DFT results

[DFT-LDA] epsilon-FeSi [P213] (remark: doubtful: the gap is so narrow that the bands may be crossed or inverted): theoretical direct band gap = 0.131 eV [observed: smallest direct gap 0.08 eV (single crystal, 4.2 K, infrared reflectivity and THz spectroscopy)]
[revPBE+D3(BJ)] SrAgAs [#194], (11-20) facet, 8.9 Å film: ionisation energy = 3.54 eV
[PBE+D3] ordered Ga0.75Al0.25As0.5Sb0.5 [#156] (remark: doubtful: it includes the strain energy of another functional's geometry): E_f = -0.25 eV per atom
[DFT (PBE)] PtNiTe2 [R3m], (11-20) surface, 3.9 Å film: electron affinity (EA) = 4.76 eV
[WC] zinc-blende GaP [F-43m], (110) surface, 11.7 Å film (remark: doubtful: it includes the strain energy of another functional's geometry): surface energy σ = 0.91 J m⁻² [observed: surface energy 1.9 J/m² (zinc-blende, (110) face)]
[DFT (PBEsol)] C54 TiSi2 [Fddd], neutral B interstitial, 36-atom cell: displacement d_max of the most displaced host atom = 0.333 angstrom
[DFT-LDA] TiP-type ZrAs [#194], B_{i} (q = 0), 32-atom cell, As-rich (remark: doubtful: it includes the strain energy of another functional's geometry): formation energy = 2.14 eV
[DFT-LDA] GaAlO3 [#161], (11-20) facet, 9.7 Å film: surface energy σ = 2.06 J m⁻²
[DFT (PBE)] epsilon-Ti2N [#136], V_{N} (q = 0), 24-atom cell: D(E) averaged from about 0.4 eV below to about 0.4 eV above E_F = 0.637 states/eV per atom
[PET-MAD-S 1.6 (machine-learned potential)] TaWTiN3 [#143], Ti_{Ta} (q = 0), 36-atom cell, from the pure elements: formation energy = -0.96 eV
[DFT (PBEsol)] YRu2P2 [#139]: volume = 15.3 A^3/atom
[PBE+D3(BJ)] Pu2C3-type La2C3, C_{i} (q = 0), 40-atom cell, La-rich (remark: doubtful: it includes the strain energy of another functional's geometry): formation energy = 3.23 eV
[DFT (PBEsol)] YSc4Ga2N7 [#8]: theoretical bandgap = 0.53 eV
[DFT (PBEsol)] NbCd3 [#221]: theoretical bandgap = 0.00 eV
[r2SCAN meta-GGA] WCr2P3 [P-6m2]: D(E) averaged from about 0.4 eV below to about 0.4 eV above E_F = 0.491 states/eV per atom
[DFT (PBE)] Si2N2O [#36], V_{O} (q = 0), 40-atom cell: average outward displacement of the defect's nearest neighbors = -0.239 angstrom, displacement d_max of the most displaced host atom = 0.250 angstrom